| Compound | Symmetry | System | Functional | Remark | Result | measured |
|---|---|---|---|---|---|---|
| BaCuSeF | P4/nmm | - | DFT (PBEsol) | - | calculated direct band gap 1.33 eV | band gap 3.0 eV (optical measurement) |
| A15 IrV<sub>3</sub> | Pm-3n | - | MACE-MPA-0 (a learned potential that was trained on PBE), at its own relaxed structure and not DFT's | - | atomic volume 13.4 Å3/atom | volume 13.70 Å³/atom (diffraction) |
| MgIn2S4 | Imma | on the r2SCAN structure | G0W0@r2SCAN | - | calculated E<sub>gap</sub> 2.34 eV | - |
| potassium fluoride | Fm-3m | - | DFT (PBE) | - | clamped-ion dielectric permittivity ε(∞) 1.96 | electronic permittivity 1.85 |
| cesium manganese tribromide | P6<sub>3</sub>/mmc | - | RPBE | - | shear modulus of a randomly oriented polycrystal 2.73 GPa; isotropic Young's modulus 7.38 GPa; aggregate Poisson's ratio 0.351; elastic stiffness constant C<sub>11</sub> 13.3 GPa; elastic stiffness constant C<sub>12</sub> 5.1 GPa; elastic stiffness constant C<sub>13</sub> 2.9 GPa | - |
| silver aluminium telluride | I-42d | - | B3LYP | - | calculated direct band gap 2.21 eV | band gap 2.27 eV (300 K, room-temperature measurement quoted from Tell et al.) |
| ZnTm<sub>2</sub>BaO<sub>5</sub> | Pnma | - | hybrid DFT (HSE06) | of the electrons alone, at long wavelengths | n 1.99; birefringence 0.0124 | - |
| zircon-type scandium orthophosphate | I4<sub>1</sub>/amd | - | r2SCAN+D3 | - | highest Γ phonon frequency (with NAC) 1210 cm⁻¹ | - |